DFT results

Cu3Ca2Ba2HgO8 in P4/mmm, tetragonal, +0.8% strain applied along the [100] axis; optB88-vdW; calculated energy gap: 0.0 eV
NbPb2AlO6 in Pmm2, orthorhombic; PBE; hole conductivity effective mass (directional harmonic mean): 0.514 m0
NbTaSrBa3Se9 in P3m1, trigonal; MACE-MPA-0 (machine-learned potential); ΔHf: -1.3 eV per atom
hexagonal Sb2Te in P-3m1, trigonal, (0001) biaxial strain, ε = -1%; PBE+D3(BJ); lattice parameter a: 4.264 Å; c: 17.41 Å; crystallographic density Dx: 6.748 g/cc; mean nearest-neighbor separation: 2.982 Å; min. Te–1NN distance: 3.006 Å; d_max from Te to its first coordination shell: 3.398 Å; vs lab value: unstrained Sb2Te (P-3m1): a = 4.272, c = 17.633 Å